Calculated properties

crystal  space group  case  lab value  method  calculated band gap [eV]
rhombohedral LiThNSe  R-3m  -  -  HSE  2.73
hexagonal Au-Zn compound AuZn3  P63/mmc  -  AuZn3 (primitive cubic, Pm-3n): band gap = 0 eV (a metal, no gap)  r²SCAN+SOC  0.00
monoclinic CH2ClF  P21  -  -  HSE06+D3  7.96
Ba2Zn2BiSbF2  P4mm  -  -  r²SCAN+rVV10+SOC  0.00
Ga4PAs2Sb  Pmm2  on the lattice of In4PAs2Sb  -  rev-vdW-DF2  0.00
rhombohedral ordered Mg0.2Cd0.8S  R3m  (11-20) biaxial strain, ε∥ = -3.6%, ε⊥ = 0  -  rev-vdW-DF2  1.31
trigonal magnesium cadmium mercury telluride (MgCd3Hg2Te6)  P3m1  +3.6% [1-100] uniaxial strain  -  HSE  0.75
MgBeHg2S4  I-42m  -  -  HSE  2.09
In2Al2SbAs3  Cm  -  -  r²SCAN+SOC  0.66
cubic chromium selenide (CrSe2)  Pa-3  at the lattice parameters of CrS2  CrSe2 (1H (trigonal prismatic) monolayer, P63/mmc): band gap = 0.75 eV (monolayer, film, nanostructure, scanning tunneling spectroscopy)  PBEsol+DMFT  0.00
cubic Al4As3Bi  P-43m  at the lattice parameters of Ga4As3Bi  -  r²SCAN  0.73
Hf2CN4  P-3m1  -  -  DD-PBE0  3.58
orthorhombic Ta-Rh compound TaRh2  Cmcm  (010) in-plane biaxial strain of -2.4%  -  HISS  0.00
Mo3S2Se3Te  Cm  -  -  r²SCAN0  2.02
MoPtO4  I41md  -  -  PBEsol+DMFT  0.00
hexagonal Zr2N2Se  P63/mmc  (0001) in-plane biaxial strain of +1%  -  DFT-LDA  0.28
trigonal HfMoSe2Te2  P3m1  -  -  HSE  0.00
monoclinic magnesium cadmium zinc oxide (Mg2CdZnO4)  Cm  (001) in-plane biaxial strain of -0.5%  -  r²SCAN-L  1.64
tetragonal Sc-Zr-Ga compound ScZrGa  P4/nmm  -  -  optB86b-vdW  0.00
monoclinic cobalt vanadium sulfide (CoV2S6)  C2/m  -  -  PBEsol+DMFT  0.00
tetragonal sodium mercury gallium sulfide (NaHg2GaS4)  I-42m  at the lattice parameters of AgHg2GaS4  -  MS1  1.22
Cu2SiO3  Cmc21  +1.6% biaxial strain in the (100) plane  -  HSE06+D3(BJ)  2.72
monoclinic InHOSe  P21/m  at the lattice parameters of LuHOSe  -  r²SCAN+D3(BJ)  0.29
tetragonal rubidium gold iodide (Rb5AuI4)  I4/mmm  (001) in-plane biaxial strain of +1.5%  -  r²SCAN  3.36